First-principles data

wurtzite InP, under +2.25% shear between [0001] and [1-100]; HSE06; electron effective mass m* 0.09 m_0; vs experiment: InP (P63mc): electron mass 0.078 m_e (nanostructure, along c, magneto-photoluminescence up to 29 T)
monoclinic ordered Y<sub>3</sub>Sc<sub>0.5</sub>In<sub>0.5</sub>N<sub>4</sub> (P2/m, #10); r2SCAN; electron effective mass m* 0.28 m_0
monoclinic Mg<sub>2</sub>Be<sub>2</sub>Zn<sub>3</sub>S<sub>7</sub> (Cm, #8); r2SCAN; electron effective mass m* 0.44 m_0
rhombohedral CuGaTi<sub>2</sub>O<sub>6</sub> (R3, #146), (10-10)-plane biaxial strain: -3.6%; PBEsol (remark: doubtful); electron effective mass m* 2.54 m_0
rhombohedral CuGaSi<sub>2</sub>O<sub>6</sub> (R3, #146), at 5 gigapascals; TASK; electron effective mass m* 0.42 m_0
orthorhombic ordered Cd<sub>0.6</sub>Zn<sub>0.4</sub>Se<sub>0.4</sub>Te<sub>0.6</sub> (Imm2, #44); PBEsol; electron effective mass m* 0.06 m_0
Pb2Hf2ZrO8 (C2/m), at 15 GPa; PBEsol (remark: doubtful); electron effective mass m* 1.07 m_0
tetragonal ordered Si<sub>0.5</sub>Ge<sub>0.5</sub>S<sub>2</sub> (I-4, #82); r2SCAN; electron effective mass m* 0.94 m_0
monoclinic HfVO<sub>4</sub> (C2/m, #12), (001)-plane biaxial strain: +2.4%; r2SCAN (remark: doubtful); electron effective mass m* 4.45 m_0
tetragonal NaPbSeF (P4/nmm, #129); optB88-vdW; electron effective mass m* 0.36 m_0
rhombohedral ordered Mg<sub>0.5</sub>Cd<sub>0.5</sub>CN<sub>2</sub> (R-3m, #166), fixed MgZnC<sub>2</sub>N<sub>4</sub> cell; HSE06; electron effective mass m* 0.85 m_0
1T-HfS2 (P-3m1), +2% uniaxial strain along [0001]; TASK; electron effective mass m* 0.63 m_0
trigonal ordered Al<sub>0.5</sub>In<sub>0.5</sub>SiTe<sub>3</sub> (P312, #149); mBJ; electron effective mass m* 0.33 m_0
C6H12O6Re2S2 (P-1), at 4 GPa; TASK (remark: doubtful); electron effective mass m* 3.07 m_0
wurtzite-derived Mg<sub>2</sub>PN<sub>3</sub>; SCAN; electron effective mass m* 0.40 m_0
ScNbO4 (I41/amd); r2SCAN; electron effective mass m* 0.99 m_0